Experiment gives Cu2GeSe3 (Imm2) a density of 5.65 g/cm³. According to DFT (r2SCAN), orthorhombic Cu2GeSe3 has a volumetric mass density of 5.60 g/cc, an energy relative to the most stable decomposition products of 12 meV/atom and a cohesive energy of 3.50 eV atom⁻¹. According to DFT (r2SCAN), Be2SiC2 (P-4m2) has a volumetric mass density of 2.85 g/cc, an energy relative to the most stable decomposition products of 104 meV/atom and a cohesive energy of 5.69 eV atom⁻¹. At the DFT (r2SCAN) level, La2Be2TiO7 (P2_1) shows a net spin moment of 0.00 μB/atom. At the DFT (PBE) level, Cs3RbAu4 (Pm-3m) shows an enthalpy of formation of -0.30 eV atom⁻¹. At the r2SCAN+rVV10 level, KAcPoTe (P-6m2) shows a net spin moment of 0.00 μB/atom. According to the Bethe-Salpeter equation (on r2SCAN's bands), BaB2O4 (Aea2) (gap: HSE06) has a BSE binding energy of the lowest singlet exciton of 0.941 eV. Experimentally, Er(OH)2Cl (P21/m) has a volume of 11.92 Å³/atom (140 K, diffraction). At the vdW-DF-cx level, Er(OH)2Cl (P2_1/m) shows a cell volume per atom of 11.4 Å³ per atom. At the a learned potential, in random cells that it relaxed and DFT didn't level, Mn3NiN (P4/mmm) (pair: Mn Ni) shows an E_ord (MLIP) of 107 meV/atom. At the DFT (r2SCAN) level, YAuAl (P-62m) shows a net spin moment of 0.00 μB/atom. According to DFT (PBE), Cr3Ir (Pm-3n) has an enthalpy of formation of -0.07 eV atom⁻¹. According to r2SCAN+rVV10, Ag2PbSiS4 (I-42m) has a volumetric mass density of 5.62 g/cc, an energy relative to the most stable decomposition products of 9 meV/atom and a cohesive energy of 3.85 eV atom⁻¹. At the DFT (r2SCAN) level, GeReO4 (P2/c) shows a K0 of 249 GPa. At the DFT (r2SCAN) level, K2PtAs2 (Pbca) shows a net spin moment of 0.00 μB/atom. At the DFT (r2SCAN) level, Sr2FeO3Cl (P4/nmm) shows a net spin moment of 0.00 μB/atom. At the DFT (r2SCAN) level, TaW2N3 (P4/mmm) shows a shear modulus of 216 GPa and a Young's modulus (Y) of 537 GPa. At the DFT (r2SCAN) level, RbHgAs (P6_3/mmc) shows a cell volume per atom of 32.3 Å³ per atom.